DFT results

- monoclinic tungsten oxide (WO₂) [P2₁/c, No. 14]: GGA-PBEsol density 12.04 g cm⁻³, average nearest-neighbor distance ⟨dNN⟩ 2.028 angstrom, cell parameter a 4.795 angstrom, cell length b 4.510 angstrom, lattice constant c 5.717 angstrom, β (conventional cell) 105.6 degrees; vs experiment: density 11.05 g/cm³, a = 4.86, c = 2.77 Å (distorted rutile, rutile-type subcell of distorted form, on the paper's own axes)
- rhombohedral vanadium aluminum oxide (VAlO₃) [R32, No. 155], ε_biax = +1.5% in the (0001) plane: GGA-PBEsol (remark: doubtful: the average over energy may be far from the value at the Fermi level itself, and can even change the other way) density of electronic states g(E) within roughly 0.2 eV on either side of the Fermi level 0.488 states/eV per atom
- hexagonal gallium aluminum nitride (GaAl₂N₃) [P6₃mc, No. 186]: GW (G0W0@PBEsol) calculated direct gap Eg,dir 4.669 eV; vs experiment: GaAl2N3 (alloy, P63mc): band gap 4.87 eV (film, optical transmittance and reflectance)
- TiSiC2 [P63mc]: GGA-PBEsol volume 11.6 A^3/atom
- orthorhombic vanadium tungsten silicide (VWSi₄) [Cmmm, No. 65], uniaxially strained by +1% along [100]: r²SCAN density of electronic states g(E) within roughly 0.2 eV on either side of the Fermi level 0.307 states/eV per atom, E(ε) − E(0) 1.740 meV atom⁻¹, uniaxial stress (tension positive) 4.299 GPa
- ScYO3 [R-3c]: GGA-PBE formation energy from the elements -3.33 eV atom⁻¹
- trigonal GeIn₃SbSe₇ [P3m1, No. 156], ε_biax = -2.25% in the (0001) plane: rVV10 strain perpendicular to the (0001) plane 2.401 %
- WVO4 [P2/m], +1.5% uniaxial strain along [001]: GGA-PBE volume 10.8 A^3/atom